Calculated properties

compound  symmetry  case  method  remark  result  experiment
Sn3S4Se2  -  2D sheet, ε_yy = +1.5%, other strain components zero, y in-plane and ⊥ shortest lattice vector  PBE+D3(BJ)  -  electron affinity 5.2 eV  -
GeSiO4  P63  at 12 GPa  r2SCAN  -  hole mass (harmonic mean over directions) 1.820 m_e  -
wurtzite SiGe  P63mc, no. 186  +2.4% [11-20] uniaxial strain, lateral dimensions fixed  GFN1-xTB (tight binding)  -  energy relative to the unstrained cell 5.233 meV/atom; uniaxial stress, positive in tension 2.949 GPa  -
Cs2LiGaCl6  Fm-3m, no. 225  -  PBE  -  shear modulus (Hill average) 7.18 GPa; Young's modulus (Hill average) 19.26 GPa; elastic constant C11 22.74 GPa; elastic constant C12 18.87 GPa; elastic constant C44 15.83 GPa  -
AlBSb2  P3m1  -  PBE+D3  -  energy of formation 0.3 eV per atom  -
Zr2TaTiSi4  Pm, no. 6  uniaxial [100] strain of +3%  revPBE  -  density of states within about 0.2 eV of the Fermi level 0.415 states/eV per atom  -
WReTe4  Cm, no. 8  at 3 gigapascals  r²SCAN+D3(BJ)  -  lattice constant a 14.10 Å; lattice constant b 3.366 Å; lattice constant c 6.225 Å; density 10.07 g/cm³; mean distance to the nearest neighbour 2.675 Å; mean distance from the Re site to its 6 nearest neighbours 2.695 Å  -
CaFeIn4  Cmcm, no. 63  -  PBE  -  lattice constant a 4.436 Å; lattice constant b 17.16 Å; lattice constant c 7.528 Å  -
Li8SnO6  R-3, no. 148  -  PET-MAD-S 1.6+D3(BJ) (machine-learned potential)  -  volume 8 Å³ per atom  volume = 8.77 Å³/atom (diffraction)
Pb3SnHf2O9  P4/mmm, no. 123  -  PBEsol  -  density 9.941 g/cm³; mean distance to the nearest neighbour 2.212 Å; lattice constant a 4.113 Å; lattice constant c 12.26 Å; mean distance from the Hf site to its 6 nearest neighbours 2.057 Å  -
GeSi3  Cmcm, no. 63  uniaxial [001] strain of +3%  MACE-MPA-0 (machine-learned potential)  -  volume 21 Å³ per atom  -
2H-MoTe2  P63/mmc  -1% uniaxial strain along [11-20]  rev-vdW-DF2  -  volume 25 Å³ per atom  unstrained MoTe2 (P63/mmc): volume = 24.96 Å³/atom (diffraction)
ZrTi3O8  C222, no. 21  uniaxial [010] strain of +1%  rev-vdW-DF2  -  mean electron mass 0.68 electron masses  -
MgGeNP  P3m1, no. 156  uniaxial [11-20] strain of -1%  PBEsol  -  hole mass (harmonic mean over directions) 0.315 m_e; energy relative to the unstrained cell 0.822 meV/atom; uniaxial stress, positive in tension -1.569 GPa  -
γ-WO3  -  -  r2SCAN  doubtful  mean distance to the nearest neighbour 1.788 Å; shortest distance from W to another atom 1.756 Å  -
19H-SiC  P3m1  -  LDA  -  theoretical smallest direct gap 3.128 eV  SiC (cubic, F-43m): smallest direct gap = 6.0 eV (300 K)